{"compound": "Zn3CdSe2Te2", "space_group": "Pm", "system": "at 1 GPa", "method": "MACE-MPA-0+D3(BJ) (machine-learned potential)", "volume [Å³/atom]": 26.4}
{"compound": "Ga3PAsSb", "space_group": "P3m1", "method": "DFT (PBE)", "lowest zone-center optical phonon frequency (negative if imaginary) [cm^-1]": 43.69}
{"compound": "L12 Pt3Mn", "space_group": "Pm-3m", "system": "at 3 GPa", "expt.": "Pt3Mn (Pm-3m) at ambient pressure: volume 14.83 Å³/atom (diffraction)", "method": "DFT (r2SCAN)", "volume [Å³/atom]": 14.8}
{"compound": "Sn5Ge4Si", "space_group": "Cm", "system": "+3% uniaxial strain along [010]", "method": "PET-OMat-S (machine-learned potential)", "volume [Å³/atom]": 29.8}
{"compound": "Hg2SSe", "space_group": "P-4m2", "method": "revPBE", "remark": "without LO-TO splitting", "top zone-centre optical mode [cm^-1]": 211}
{"compound": "Li2Mn3TaO8", "space_group": "C2/m", "method": "DFT (PBE)", "total magnetic moment per atom [Bohr magnetons per atom]": 0.28}
{"compound": "Zr5CN4", "space_group": "R-3m", "method": "DFT (PBE)", "DOS within ~0.2 eV of EF [states/eV per atom]": 0.303}
{"compound": "Pb6SeS5", "space_group": "C2/m", "system": "+1.5% biaxial strain in the (010) plane", "method": "GLLB-SC", "remark": "doubtful", "harmonic mean of the directional hole effective masses [m_0]": 0.191}
{"compound": "shandite-type Sn2Ni3S2", "space_group": "R-3m", "system": "-0.5% biaxial strain in the (10-10) plane", "method": "PET-OMat-S (machine-learned potential)", "strain energy [meV atom⁻¹]": 0.328, "avg. in-plane stress (+ = tension) [GPa]": -0.648}
{"compound": "ZrCaO3", "space_group": "P4mm", "system": "on the lattice of PbZrO3", "method": "DFT (r2SCAN)", "remark": "doubtful", "harmonic mean of the directional hole effective masses [m_0]": 1.652}
{"compound": "Cd3HgS2Se2", "space_group": "P3m1", "system": "+3% biaxial strain in the (0001) plane", "method": "DFT (PBEsol)", "out-of-plane strain normal to (0001) [%]": -2.745}
{"compound": "CdZn2Mg3S3Se3", "space_group": "P31m", "system": "+1.2% uniaxial strain along [0001]", "method": "DFT (PBEsol)", "lowest zone-center optical phonon frequency (negative if imaginary) [cm^-1]": 61.56, "direction-averaged optical dielectric constant": 5.587, "isotropically averaged refractive index n(λ → ∞)": 2.364}
{"compound": "Sn3GeO4", "space_group": "Cm", "method": "rev-vdW-DF2", "volume [Å³/atom]": 17.2}
{"compound": "HfBaSe2", "space_group": "R3m", "method": "MACE-MPA-0 (machine-learned potential)", "lowest zone-center optical phonon frequency (negative if imaginary) [cm^-1]": 34.90}
{"compound": "Al4In2PAs5", "space_group": "Cm", "method": "DFT (PBEsol)", "harmonic mean of the directional hole effective masses [m_0]": 0.220}
{"compound": "Co2SSe", "space_group": "C222", "system": "on the lattice of Fe2SSe", "method": "DFT (PBE)", "⟨dNN⟩ [Å]": 2.270, "average distance from the Co site to its 4 nearest neighbors [Å]": 2.310}
{"compound": "NbCoF7", "space_group": "P2_1/m", "method": "DFT (r2SCAN)", "maximum spin magnetic moment on a single atom [μB]": 2.750}
{"compound": "GaAgSeS", "space_group": "I2_12_12_1", "system": "-2% biaxial strain in the (001) plane", "method": "DFT (PBEsol)", "harmonic mean of the directional hole effective masses [m_0]": 0.228, "strain energy [meV atom⁻¹]": 3.721, "avg. in-plane stress (+ = tension) [GPa]": -1.280}
{"compound": "NiPdGeSi", "space_group": "Pm", "system": "at 6 GPa", "method": "WC", "volume [Å³/atom]": 13.6}
{"compound": "VTaSi4", "space_group": "P2", "system": "+1% biaxial strain in the (100) plane", "method": "DFT (LDA)", "DOS within ~0.4 eV of EF [states/eV per atom]": 0.391, "strain energy [meV atom⁻¹]": 4.021, "avg. in-plane stress (+ = tension) [GPa]": 4.719}
{"compound": "TiHf2GeO8", "space_group": "Cm", "method": "SevenNet-0 (machine-learned potential)", "E_f [eV atom⁻¹]": -2.90}
{"compound": "Hg2Cd4SeTe5", "space_group": "P3m1", "method": "DFT (PBEsol)", "E_f [eV atom⁻¹]": -0.31}
{"compound": "GeSSe", "system": "two-dimensional crystal, on the lattice of SnSSe", "method": "DFT (LDA)", "remark": "doubtful", "harmonic mean of the directional hole effective masses [m_0]": 0.436}
{"compound": "Zn7S2Se5", "space_group": "R3m", "method": "Stillinger-Weber (force field)", "bulk modulus [GPa]": 74}